Crystal  Space group  System  Method  Remark  Result  experiment
ThRu₂Ge₂ (001)  I4/mmm, no. 139  alt. termination  r²SCAN  -  surface energy σ 1.36 J/m²  -
SrThSc₂Si₂  P4/nmm, no. 129  -  r²SCAN  the magnetic order is undecided  net spin moment 0.00 Bohr magnetons per atom  -
Sc4HgSi4  Pmmn  -  r²SCAN  -  calculated band-gap energy 0.00 eV  -
Os₃Cu on Os(0001) at 400 °C and 100 Pa  -  -  VASP (RPBE)  counted from water less hydrogen  ΔE_O -0.51 eV  -
stishovite (SiO₂)  -  -  r2SCAN+rVV10  -  ρ 4.29 g/cm^3; decomposition energy (negative if stable) 93 meV/atom; cohesive energy E_c 6.47 eV atom⁻¹  density = 4.28 g/cm³ (stishovite, ambient conditions), cohesive energy = 1809.7 kJ/mol, or 6.252 eV per atom (stishovite, 298 K, enthalpy of atomisation from thermochemical data)
HfGeO4  I41/a  -  r²SCAN  -  formation energy from the elements -2.84 eV atom⁻¹  -
Ti₄B₄H  Pmm2, no. 25  -  r²SCAN  -  volume 9.6 Å^3/atom  -
PbZnCl₆  C2, no. 5  -  r2SCAN+rVV10  -  net spin moment 0.00 Bohr magnetons per atom  -
Y₂CrO₆  I4̄2m, no. 121  -  HSE06  -  calculated E_g (direct) 3.96 eV  -
AlSb, doped with 10^18.7 cm⁻³ Ge, grown at 525 °C with anion share 0.4  -  -  Ours   (r2SCAN)  -  log10 of the hole concentration in cm⁻³ 18.70; chemical potential excess over saturation -0.170 eV  -
TlAlO₂  Pna2₁, no. 33  -  HSE06  -  calculated E_g (direct) 3.65 eV  -
KSb₄F₁₃  I4̄, no. 82  -  r²SCAN  -  ρ 4.42 g/cm^3; decomposition energy (negative if stable) -11 meV/atom; cohesive energy E_c 3.83 eV atom⁻¹  density = 4.32 g/cm³ (measured density)
CuAlS₂  Cmmm, no. 65  -  HSE06+D3  -  volume 18.9 Å^3/atom  CuAlS2 (I-42d): volume = 18.38 Å³/atom (diffraction)
BaBe3O4  P-62c  (10-11) surface  r2SCAN+rVV10  -  surface energy σ 1.40 J/m²  -
W7B2  Cmmm  (010) surface  RPBE  -  nitrogen adsorption energy calculated with the RPBE functional -1.12 eV; oxygen adsorption energy calculated with the RPBE functional -0.51 eV; difference in energy of adsorption (N minus O) at the GGA-RPBE level -0.61 eV  -
Bi₂O₂Te  I4/mmm, no. 139  -  r²SCAN  -  volume 20.4 Å^3/atom  -